Computed values

## InSbS₃ in Pnma, no. 62
r2SCAN+rVV10 results
ρ: 4.67 g/cm³
energy above the lowest-energy combination of other phases: -11 meV atom⁻¹
cohesive energy Ec: 3.49 eV atom⁻¹

## Ta₂Cu in P4/nmm, no. 129
r2SCAN results
Wulff-averaged surface energy: 2.52 J/m^2
area fraction of the dominant facet family in the Wulff shape: 29 %
flatness of the equilibrium crystal habit: 1.085
Wulff shape elongation: 1
sphericity of the equilibrium crystal shape: 0.96
ΔEf (5 nm particle): 0.344 eV atom⁻¹

## MgZn2-type HfAl₂
r2SCAN results
ΔEf: -0.51 eV atom⁻¹

## Ta₃Mo₄ in I4/mmm, no. 139
r2SCAN results
shear modulus G: 97 GPa
Young's modulus (Y): 258 GPa

## Pd₂Te in Pnma, no. 62
r2SCAN results
shear modulus G: 12 GPa
Young's modulus (Y): 34 GPa

## YNbO2(TeO3)2 in Cmce, (010) surface
r2SCAN results
surface energy σ: 0.59 J/m^2

## Ba₂Cd₃Bi₄ in Cmce, no. 64
r2SCAN+rVV10 results
volume: 31.5 A^3/atom

## ZrTe3 in P21/m
r2SCAN+D4 results
K0: 28 GPa

## HfZr₃ in P6/mmm, no. 191
r2SCAN results
ΔEf: -0.02 eV atom⁻¹

## wurtzite-derived Mg₂SbN₃
HSE06 results
calculated band gap Eg: 2.77 eV

## Nb₂SeF₁₄ in P2₁/c, no. 14
r2SCAN+rVV10 results
net magnetization: 0.00 μB per atom

## Y₃PdGe₃ in Imm2, no. 44
r2SCAN results
net magnetization: 0.00 μB per atom

## FeCo₁₀B₃ in Fm3̄m, no. 225, manganese dissolved at low concentration
r2SCAN results
Mn solution enthalpy: -0.47 eV
Mn dissolution enthalpy under solute-saturated conditions: 0.12 eV
Mn solute misfit volume ΔV: 1.2 Å^3

## Ba₂ZnO₃ in C2/c, no. 15
r2SCAN results
volume: 17.4 A^3/atom
lab value: volume 17.36 Å³/atom (diffraction)

## Mg5Zn6 in Cmmm, (111) surface
r2SCAN results
WF: 3.80 eV

## CdZn2S3 in Cc
DD-RSH-CAM with spin-orbit coupling results
calculated band gap Eg: 3.48 eV